formula & symmetry & theory & result & experiment \\
\hline
NaRhTe2 & P-3m1 & r²SCAN+rVV10 & mean atomic volume 24.7 Å³/atom & - \\
BaO$_{8}$SiV$_{2}$ & C2/m & r²SCAN & abs(C$_{Q}$) for V 0.810 MHz; max. NQR freq. (V) 0.174 MHz; EFG tensor eigenvalue V$_{zz}$ for Si -0.24 ×10²¹ V/m²; Si quadrupolar asymmetry parameter η$_{Q}$ 0.31 & - \\
CoNi5Cu2 & I4/mmm & r²SCAN & Drude plasma energy ħΩ_p 4.25 eV; RMS Fermi velocity 3.50 ×10⁵ m/s; ρλ 11.0 ×10⁻¹⁶ Ω m²; lowest Drude plasma frequency 4.00 eV; largest intraband plasma frequency 4.37 eV; ρλ along the most favorable axis 10.4 ×10⁻¹⁶ Ω m² & - \\
C$_{25}$H$_{30}$Cl$_{2}$FeN$_{6}$O$_{8}$ & P1 & r²SCAN+rVV10 & 2p-projected electron count per C site in the occupied bands 2.7; occupied C 2p band center relative to the valence band maximum -5.79 eV; 2p-projected electron count per O site in the occupied bands 4.7; occupied O 2p band center relative to the valence band maximum -4.27 eV; 3p-projected electron count per Cl site in the occupied bands 1.4; occupied Cl 3p band center relative to the valence band maximum -8.83 eV & - \\
Na2AgPdCl6 & P1 & r²SCAN shifted to the HSE06 gap & computed absorption edge offset above E$_{g}$ 0.22 eV; E$_{onset}$ (direct absorption, α = 10/μm) 1.51 eV; direct absorption coefficient at 589 nm 37 per μm; theoretical maximum power conversion efficiency of a 0.5 μm thick solar cell from direct absorption 24.6 % & - \\
Ga$_{4}$SnTe$_{7}$ & Pmn2$_{1}$ & r²SCAN+rVV10 & electron effective mass m* 0.71 mₑ & - \\
C$_{14}$H$_{15}$NO$_{2}$ & P-1 & r²SCAN+rVV10 & mean atomic volume 8.4 Å³/atom & volume = 8.68 Å³/atom (293 K, diffraction) \\
C$_{10}$H$_{8}$CaCuO$_{11}$ & C2/c & r²SCAN+rVV10 & VBM offset between the two spin channels 0.06 eV; energy of the other spin channel's band edge above the conduction band minimum 1.21 eV & - \\
CaScSi$_{2}$ & Amm2 & r²SCAN & Drude plasma energy ħΩ_p 3.19 eV; RMS Fermi velocity 3.77 ×10⁵ m/s; ρλ 19.5 ×10⁻¹⁶ Ω m²; lowest Drude plasma frequency 1.45 eV; largest intraband plasma frequency 4.68 eV; ρλ along the most favorable axis 9.33 ×10⁻¹⁶ Ω m² & - \\
Fe$_{3}$Nb$_{2}$Zn & P6$_{3}$/mmc & r²SCAN & E$_{form}$ -0.06 eV per atom & - \\
C$_{11}$H$_{14}$BrNO$_{3}$ & P2$_{1}$ & r²SCAN+rVV10 & E above hull 271 meV per atom; E$_{coh}$ 4.62 eV per atom; crystallographic density D$_{x}$ 1.64 g cm⁻³ & - \\
Sr(OH)$_{2}$·H$_{2}$O & Pmc2$_{1}$ & r²SCAN+rVV10 & in-plane effective electron mass m*$_{e}$,∥ 0.50 mₑ; conduction-band density-of-states effective mass 0.50 mₑ; 300 K effective density of conduction-band states N$_{C}$ 8.9e+18 per cm³; spacing of the two lowest CBs 1.81 eV; hole effective mass m$_{h}$* 3.9 mₑ; m$_{h}$* (∥ layers) 2.7 mₑ & - \\
C$_{21}$H$_{15}$BiO$_{6}$ & R3 & r²SCAN+rVV10 & second-order elastic constant C$_{11}$ 31.1 GPa; second-order elastic constant C$_{12}$ 11.3 GPa; second-order elastic constant C$_{13}$ 10.9 GPa; second-order elastic constant C$_{33}$ 18.2 GPa; second-order elastic constant C$_{44}$ 7.7 GPa; second-order elastic constant C$_{14}$ -4.6 GPa & - \\
AgBaGaSn$_{2}$ & I-4m2 & r²SCAN & volume-normalized absorption cross section of a small nanosphere in water (400–700 nm) 14 μm²/μm³; volume-normalized absorption cross section of a small nanosphere in water (700–1350 nm) 5.7 μm²/μm³ & - \\
Al$_{12}$IrMg$_{16}$ & R3m & r²SCAN & E$_{form}$ -0.06 eV per atom & - \\
Yb2ScSbO6 & P21/c & r²SCAN & dip position in the reflection spectrum 560 nm; dip reflectivity R$_{dip}$ 3 % & - \\
Al$_{2}$NiPd$_{5}$ & Pbam & r²SCAN & N(E$_{F}$) 0.49 per eV per atom & - \\
Ga$_{4}$La$_{2}$PdPt$_{3}$ & P-4m2 & r²SCAN & unscreened free-electron (Drude) plasma energy 4.19 eV; minimum unscreened plasma energy over polarizations 2.53 eV; energy of the lowest plasmon mode 13.39 eV; plasmonic figure of merit −ε′/ε″ at 633 nm 0.51; solar energy absorption of an opaque layer 37 %; daylight transmittance of a 10 nm film 35 % & - \\
FeGeSr & P4/nmm & r²SCAN+rVV10 & EFG tensor eigenvalue V$_{zz}$ for Ge 1.95 ×10²¹ V/m²; Ge quadrupolar asymmetry parameter η$_{Q}$ 0.01; abs(C$_{Q}$) for Ge 9.22 MHz; max. NQR freq. (Ge) 1.54 MHz & - \\
La2Au15Sn2 & R-3m & r²SCAN & average La Bader charge 1.80 e; average Au Bader charge -0.30 e; average Sn Bader charge 0.44 e & - \\
LiCaUS4 & Imma & r²SCAN+rVV10 & net magnetization 0.00 Bohr magnetons per atom & - \\
AgCuF$_{6}$Fr$_{2}$ & I4/mmm & r²SCAN & EFG tensor eigenvalue V$_{zz}$ for Fr 0.57 ×10²¹ V/m²; Fr quadrupolar asymmetry parameter η$_{Q}$ 0.00; EFG tensor eigenvalue V$_{zz}$ for Ag -1.05 ×10²¹ V/m²; Ag quadrupolar asymmetry parameter η$_{Q}$ 0.00; EFG tensor eigenvalue V$_{zz}$ for Cu 0.23 ×10²¹ V/m²; Cu quadrupolar asymmetry parameter η$_{Q}$ 0.00 & - \\
YScAu6 & C2/m & r²SCAN & ⟨V$_{Bader}$⟩(Y) 13.7 Å3; ⟨V$_{Bader}$⟩(Sc) 10.4 Å3; ⟨V$_{Bader}$⟩(Au) 21.2 Å3 & - \\
GaHo$_{4}$S$_{9}$Sb & Aea2 & r²SCAN & Ga–S nearest-neighbor distance 2.27 Å; Sb–S nearest-neighbor distance 2.45 Å; Ho–S nearest-neighbor distance 2.67 Å & - \\
SrCmI$_{4}$ & C2/c & r²SCAN+rVV10 & magnitude of the Cm spin magnetic moment with spin-orbit coupling 6.73 μB & - \\
AuO$_{8}$RbS$_{2}$ & C2/m & r²SCAN shifted to the HSE06 gap & n(0) 1.82; ε$_{∞}$ 3.32; optical constant n at 589 nm 1.90; long-wavelength refractive-index anisotropy 0.309; birefringence (λ = 589 nm) 0.395; Abbe number 12 & - \\
EuFeOSe & Cmc21 & r²SCAN & E$_{form}$ -1.82 eV per atom & - \\
MgPrPt & P-62m & r²SCAN & average Pr Bader charge 1.41 e; average Mg Bader charge 1.39 e; average Pt Bader charge -2.80 e & - \\
Li4Re3O8 & R-3m & r²SCAN & EFG tensor eigenvalue V$_{zz}$ for Re 25.9 ×10²¹ V/m²; Re quadrupolar asymmetry parameter η$_{Q}$ 0.10; abs(C$_{Q}$) for Re 1214 MHz; max. NQR freq. (Re) 363 MHz & - \\
Li$_{3}$Pa$_{4}$S$_{12}$Tl & Im-3 & r²SCAN & Li–S nearest-neighbor distance 2.61 Å; Pa–S nearest-neighbor distance 2.64 Å; Tl–S nearest-neighbor distance 3.53 Å & - \\
F$_{5}$Fe$_{3}$O & Pmn2$_{1}$ & r²SCAN+U & conduction-band density-of-states effective mass 16 mₑ; 300 K effective density of conduction-band states N$_{C}$ 1.5e+21 per cm³; ΔE to next CB (same spin) 0.02 eV; hole effective mass m$_{h}$* 10 mₑ; hole density-of-states effective mass 13 mₑ; 300 K effective density of valence-band states N$_{V}$ 1.1e+21 per cm³ & - \\
C5H6Br2S5 & P-1 & r²SCAN+rVV10 & electron effective mass m* 1.00 mₑ & - \\